{"formula": "BaMnV2O8", "sg": "C2/m", "xc": "r²SCAN+U", "modulus of rigidity (G) [GPa]": 35.6, "E-modulus [GPa]": 88.9, "Poisson ratio": 0.25, "theoretical density [g/cm³]": 4.01, "bulk modulus (K) [GPa]": 49.7, "A^U": 1.0}
{"formula": "Ba2CaWO6", "sg": "I4/m", "xc": "GW (G0W0 from r²SCAN)", "calculated Eg (direct) [eV]": 4.80, "spectral weight of the quasiparticle peak at the VBM": 0.75, "quasiparticle weight at the conduction band minimum": 0.81, "calculated fundamental gap including spin–orbit effects [eV]": 4.77, "calculated lowest direct bandgap including spin-orbit interaction [eV]": 4.79, "experimental value": "band gap 3.6 eV (powder, diffuse reflectance), optical gap 3.6 eV (at room temperature, from the onset of optical absorption)"}
{"formula": "Cs4BaV6O18", "sg": "R3c", "xc": "r²SCAN", "formation energy relative to the convex hull [meV atom⁻¹]": 0.0, "crystal binding energy relative to isolated atoms [eV/atom]": 5.55, "theoretical density [g/cm³]": 3.73}
{"formula": "Y6RuSn2", "sg": "P-62m", "xc": "r²SCAN", "Fermi-level DOS including spin-orbit effects [per eV per atom]": 0.47}
{"formula": "BaMg2V2O8", "sg": "I41/acd", "xc": "r²SCAN", "slope of Eg versus pressure [meV/GPa]": 14.4, "calculated derivative of the band gap with respect to ln V [eV]": -1.34, "calculated volume deformation potential of the minimum direct band gap [eV]": -1.64, "bulk modulus (K) [GPa]": 92.8}
{"formula": "V4SiC2P", "sg": "P-6m2", "xc": "r²SCAN", "ρλ along the worst axis [×10⁻¹⁶ Ω m²]": 12.4}
{"formula": "MgZrBi2", "sg": "P4/mmm", "xc": "r²SCAN+rVV10", "absolute value of eQV_zz/h at the zirconium nucleus [MHz]": 3.91, "Zr NQR frequency ν_NQR (highest line) [MHz]": 1.17, "electric field gradient Vzz at Bi [×10²¹ V/m²]": 45.4, "Bi-site field-gradient asymmetry parameter": 0.00, "absolute value of eQV_zz/h at the bismuth nucleus [MHz]": 463, "Bi NQR frequency ν_NQR (highest line) [MHz]": 77.2}
{"formula": "CaGeS2", "sg": "Pmc2_1", "xc": "HSE", "calculated Eg [eV]": 1.06}